DFT results

Formula, Space group, Case, Functional, Remark, Result, expt.
amorphous 2:3:1 indium-gallium-zinc oxide, -, "In atom (bonded to 5 O at 2.07 to 2.29 Å), pristine structure from quench run 1", r2SCAN, "such values missed their lab check, which had only other elements; a learned potential made the glass", ¹¹⁵In NMR quadrupolar coupling parameter C_Q -127 MHz; asymmetry parameter η of the electric field gradient tensor 0.54, -
neutral O atom interacting with a neutral Mg atom in vacuum, -, "energies in the center-of-mass system, collision at zero impact parameter, lowest state found", scalar-relativistic CCSD(T), "not checked against measurements; less sure, as one determinant describes the pair poorly", closest-approach distance at 1 eV 1.369 Å, -
Si(100)-(2×1):H with one H on each dimer atom, -, "etch step (*Si)2(*SiH)SiF + F2(g) → (*Si)(*SiH)SiF2 + *SiF (F2 breaking the Si-Si back bond), 1.18 nm^2 surface supercell", ωB97M-V//r2SCAN+rVV10, not checked against measurements, reaction energy ΔEr from the isolated reactants to the product -7.40 eV, -
H₃PO₄ attack on a GeF₃-OSiH₃ cluster representing oxidized SiGe with Ge–O bond rupture in aqueous medium, -, "3 additional explicit water molecules, 1 M etchant, associative mechanism", B3LYP-D4/C-PCM, this method missed its lab check, G(top) − G(bottom) at 25 °C for the two points that set the ωB97M-V barrier 46.2 kJ/mol, -
wurtzite AlN with Ga on 8.33% of the cation sites and Lu on 8.33% of the cation sites, -, "stress-free, one quasi-random Al40Ga4Lu4N48 cell", r2SCAN+rVV10, not checked against measurements, unit-cell edge length a 3.159 Å; c 5.039 Å, -
CH3C(CH)O adsorbed on Ni/Si-terminated NiSi(111), -, -, rev-vdW-DF2, this method missed its lab check, "reaction energy to form it from the gases CH₄, H₂O and H₂ 1.61 eV", -
HCN* → CH* + N* over Ru(0001) with a CH precoverage of 9.8 per nm², -, cell cross-section 1.02 nm^2, optB88-vdW//rev-vdW-DF2, the same calculation in rev-vdW-DF2 missed its lab check on clean surfaces' barriers, "activation energy (Ea) relative to the adsorbed reactant state 0.88 eV; Ea,rev (from separately adsorbed products) 1.47 eV; ΔEa,app (covered − clean), with gas-phase reference states 0.82 eV", -
gaseous YCp3⁻, -, "doublet, anion of: tris(cyclopentadienyl)yttrium", ωB97X-D3(BJ), more diffuse functions might bind the anion more, shortest center-to-ligand Y-C distance 2.691 Å; center-to-ligand d_max(Y–C) 2.715 Å; Cp–Y–Cp bond angle 120 °, -
atomic B adsorbed on Ru/Si-terminated CsCl-type RuSi(110), -, -, RPBE//rev-vdW-DF2, the same calculation in rev-vdW-DF2 missed its lab check, formation energy ΔEf with respect to gaseous BH₃ and H₂ 0.17 eV, -
platinum, "Fm-3m, No. 225", "point defect Fᵢ, most favorable position, F 4-fold coordinated by Pt", r2SCAN, "run without spin, though r2SCAN would give the crystal moments; rough, from a coarse k-mesh", trace of the relaxation volume tensor 16.6 Å³, -
"HfO₂:Si (polar orthorhombic, Pca2_1) with Si on 3.12% of cation sites and 1.56% of O sites vacant, the vacancies uncompensated", -, "stress-free, one Hf₃₁SiO₆₃ SQS, monodomain, 1 = long axis, 3 = polarization direction with fluorite as the nonpolar reference", LDA, not checked against measurements, elastic tensor component C44 94 GPa; elastic tensor component C55 93 GPa; elastic tensor component C66 134 GPa, -
Al, Fm-3m, "under a constant hydrostatic pressure of 4 GPa, in tension along [111], other stresses relaxed, stress and strain counted from the hydrostatic state", r2SCAN, past the first instability in r2SCAN, "min. phonon freq. (17.5% tensile strain, small-supercell q-points, excl. Γ acoustic modes, imaginary if < 0) -0.69 THz; min. phonon freq. (20% tensile strain, small-supercell q-points, excl. Γ acoustic modes, imaginary if < 0) -1.87 THz", -
aqueous cleavage of the Si-O bond of SiF3-OPO(OH)2 (a cluster model of phosphosilicate glass) by water (helped by H3PO4), -, "3 additional explicit water molecules, 1 M etchant, associative mechanism", r2SCAN-D4/SMD//B3LYP-D4, this method missed its lab check; the change with temperature is unreliable, log10(k_Eyring/s⁻¹) per bond at 80 °C with 1 mol/L etchant 9.6; log10(k_Eyring/s⁻¹) per bond at 160 °C with 1 mol/L etchant 10.2, -
neutral P atom interacting with a neutral V atom in vacuum, -, "lowest electronic state located, positive if the negative end points away from V", scalar-relativistic r2SCAN, -, permanent dipole moment (PDM) at R = 0.45 Å 6.33 D; permanent dipole moment (PDM) at R = 0.5 Å 4.73 D; permanent dipole moment (PDM) at R = 0.6 Å 2.91 D; permanent dipole moment (PDM) at R = 0.7 Å 3.53 D; permanent dipole moment (PDM) at R = 0.8 Å 1.24 D; permanent dipole moment (PDM) at R = 0.9 Å 2.24 D, -
monoanion [SnF₃(OH)₂(H₂O)]⁻ in water solution, -, "singlet state, octahedral geometry", B3LYP-D4/C-PCM with no outer waters, -, highest harmonic vibrational frequency 3802 cm⁻¹, -
"neodymium-doped ZrO₂ in the polar Pca2_1 phase, Nd on 6.25% of cation sites with compensating V_O on 1.56% of O sites", -, "cell and ions relaxed to zero stress, single Zr₃₀Nd₂O₆₃ SQS cell", r2SCAN, not checked against measurements, unit-cell edge length a 5.311 Å; b 5.096 Å; c 5.136 Å, -
gas-phase dissociative electron attachment e⁻ + AlMe(SiH3) → AlMe + SiH3⁻, -, -, B2GP-PLYP-D3(BJ)//ωB97X-D3(BJ), not checked against measurements, thermochemical threshold Eth(0 K) 0.22 eV, -
YSi, Cmcm, C on Si's site, LAK + defect scattering theory, not checked against measurements; another form has nearly the same energy, orientationally averaged specific residual resistivity (dilute limit) 26.9 μΩ cm per at.%, -
dissociation NiO(Me-amd)* → NiO* + Me-amd* on the Ni(111) surface, -, "Me-amd: N,N'-dimethylacetamidinate", r2SCAN+rVV10//rev-vdW-DF2, this method puts whole depositions too far uphill, ΔE of reaction with adsorbates at infinite separation 0.51 eV, -
(131) titanium disilicide surface, "Fddd, No. 70", "outer planes as cut: TiSi2/TiSi/Si/TiSi2 at depths of 0.0/1.7/1.8/2.3 Å, axes: 4.8 × 8.3 × 8.5 Å", r2SCAN+rVV10//rev-vdW-DF2, not checked against measurements; the surface reconstructs far from this termination, work function φ 4.04 eV, TiSi2 (Fddd): work function = 4.53 eV (photoemission in ultrahigh vacuum)
gaseous RuOI2⁻, -, "doublet, anion of: diiodooxoruthenium", r2SCAN-D4//ωB97X-D3(BJ), -, relative electronic energy of the quartet state (doublet = 0) 0.09 eV, -
interstitial O in amorphous Ga-Zn-O with an Ga/Zn atomic ratio of 1/2, -, "site forming a peroxide in charge state 0, one O bonded to Ga (1.95 Å) and two Zn (2.07 and 2.25 Å), the other to two Zn (2.07 and 2.09 Å)", HSE06, "a learned potential made the glass; not checked against measurements, and a related check on crystals missed; the RPA puts such levels lower in energy; one site in one model", Ec − ε(0/2-) 1.52 eV, -
an isolated pair of neutral Rb and Ru atoms, -, "lowest electronic state found, classical scattering by the repulsive part of the potential, by centre-of-mass energy", scalar-relativistic PBE0, not checked against measurements, diffusion cross section at 100 eV 4.66 Å²; diffusion cross section at 300 eV 3.02 Å²; diffusion cross section at 1000 eV 1.68 Å²; diffusion cross section at 3000 eV 0.872 Å², -
reaction C2H2* → 2 CH* on N-terminated ε-TaN(10-11), -, -, optB88-vdW//rev-vdW-DF2, not checked against measurements, ΔE of reaction with adsorbates at infinite separation -0.47 eV, -
carbon in-diffusion at the Al-terminated (001) surface of θ-CuAl₂, -, "1.4 C/nm², most stable surface site → most stable subsurface site within the top 2.15 Å", RPBE on rescaled rev-vdW-DF2 geometries, not checked against measurements, overall activation energy (no ZPE) 1.21 eV, -
gaseous AuS, -, name: gold monosulfide, ωB97M-V without VV10//ωB97X-D3(BJ), not checked against measurements, mean static electronic polarisability 8.18 Å³, -
an isolated pair of neutral Nb and Bi atoms, -, "lowest electronic state found, relative to the separate atoms", scalar-relativistic MP2, "not checked against measurements; lacks spin-orbit coupling, which matters here", interaction energy at a separation of 2 Å 2.385 eV; interaction energy at a separation of 2.2 Å -1.172 eV; interaction energy at a separation of 2.4 Å -2.406 eV, -
amorphous 1:2:1 indium-gallium-zinc oxide, -, "O atom (bonded to 2 In, 1 Ga and 1 Zn; 2.94 Å from the defect) at an O vacancy (charge 0; the missing O was bonded to 1 Ga and 3 Zn; nearest metals Zn at 1.5 Å, Zn at 1.6 Å, Zn at 1.6 Å, Ga at 2.7 Å and In at 3.5 Å)", r2SCAN, such values missed their lab check; a learned potential made the glass, nuclear quadrupole coupling constant C_Q of ¹⁷O -2.85 MHz; asymmetry parameter η of the electric field gradient tensor 0.49, -
the gas-phase dissociation MoCpH(CO)3⁺ → MoCpH(CO)2 + CO⁺, -, -, ωB97M-V//ωB97X-D3(BJ), not checked against measurements; a ground state's spin is unsure, D(0 K) 8.84 eV, -
gas-phase electron-impact dissociative ionization Ni(CO)(PF₃) + e⁻ → PF₃⁺ + Ni(CO) + 2e⁻, -, -, r2SCAN-D4//ωB97X-D3(BJ), not checked against measurements, thermochemical threshold Eth(0 K) 12.93 eV, -
isolated Ir atom on suspended pristine single-layer h-BN, -, where the adatom comes to rest, r2SCAN+rVV10, this method missed its lab check, vertical distance from the sheet midplane 1.94 Å, -
zero-bias junction of FE Hf₀.₅Zr₀.₅O₂(001) (Pca2_1) with Ti-terminated TiN(111) on both sides, -, "8 cation planes thick, ordered alloy, at +2% biaxial strain, rock-salt TiN strained to fit the film, abrupt single-domain model, polarization counted from cubic fluorite, at the interface that the polarization points away from", r2SCAN+rVV10, not checked against measurements, "interfacial O–Ti contact density (O in the film, Ti in the electrode) 21.8 per nm²; closest O(film)···Ti(electrode) contact 2.08 Å; interatomic distance averaged over O(film)···Ti(electrode) contacts 2.17 Å; interfacial Zr–Ti contact density (Zr in the film, Ti in the electrode) 12.1 per nm²; closest Zr(film)···Ti(electrode) contact 2.88 Å; interatomic distance averaged over Zr(film)···Ti(electrode) contacts 3.39 Å", -